First-principles data

tetragonal LiAgIn₂Te₄ (I-4), keeping the LiAgGa₂Te₄ lattice by r2SCAN → mean nearest-neighbor separation 2.654 Å, average distance from the In site to its 4 nearest neighbors 2.748 Å
orthorhombic Zr₂MnCo₆Sn₃ (Immm) by PBEsol (remark: without LO-TO splitting) → highest phonon wavenumber at q = 0 (without LO–TO splitting) 247 1/cm
rhombohedral TiTaCN (R-3m) by PET-OMAD-S (machine-learned potential) (remark: without LO-TO splitting) → highest phonon wavenumber at q = 0 (without LO–TO splitting) 716 1/cm
tetragonal Al₄GeAs₂Se (I-42m) by r2SCAN (remark: doubtful: two programs disagree under PBEsol) → average volume per atom 23.3 Å³ per atom
tetragonal ordered Hf₀.₅Zr₀.₅GeAs (P4mm) by vdW-DF-cx → formation energy -0.77 eV/atom
tetragonal ordered Mg₀.₅Cd₀.₅GeAs₂ (I-4), at a pressure of 1 GPa by HSE06 → calculated band gap 1.13 eV
LaNiO3 (R-3c) by r2SCAN → net magnetic moment μ 0.20 μB per atom
trigonal lutetium fluoride (LuF₃) (P-3m1) by PET-MAD-S 1.6 (machine-learned potential) → average volume per atom 13.7 Å³ per atom
Nb3VPt6Zn2 (I4mm) by SevenNet-0 (machine-learned potential) → VRH shear modulus G 28.68 GPa, Young's modulus E in the Hill approximation 81.88 GPa, highest zone-center phonon frequency of the computed cell 198.8 1/cm, excess enthalpy over a mechanical mixture of P4/mmm V₂Pt₃Zn and P4/mmm Nb₂Pt₃Zn 0.141 meV per atom, VRH Poisson's ratio 0.428, longitudinal acoustic velocity (polycrystalline average) 3.989 km s⁻¹
orthorhombic barium magnesium fluoride (BaMgF₄) (Cmc2₁) by PBEsol → average volume per atom 14.5 Å³ per atom; vs measured: volume 14.43 Å³/atom (10 K, diffraction)
hexagonal WSi2 (P6222), +2% biaxial strain in the (10-10) plane, other dimensions held by r2SCAN (remark: without LO-TO splitting) → highest phonon wavenumber at q = 0 (without LO–TO splitting) 399 1/cm; vs measured: WSi2 (I4/mmm): highest zone-centre phonon 450 cm⁻¹ (film, Raman scattering)
SiGe (P-6m2), +1% biaxial strain in the (0001) plane by HSE06 → average volume per atom 21.7 Å³ per atom
orthorhombic In₂Ga₂N₃As (Pmm2), ε_biax = +1.2% in the (010) plane by GFN1-xTB (tight binding) → E(ε) − E(0) 2.042 meV per atom, mean in-plane normal stress in the tension-positive convention 1.606 GPa
YInBr6 (C2) by SCAN+rVV10 (remark: doubtful) → m_h* (harmonic average over directions) 1.516 m_e
cubic Ag₃VTe₄ (P-43m) by RS-DDH → calculated band gap 1.36 eV
tetragonal VMnAl (I4mm) by MACE-MPA-0 (machine-learned potential) → min. optical phonon freq. at Γ (imag. as negative) 155.7 1/cm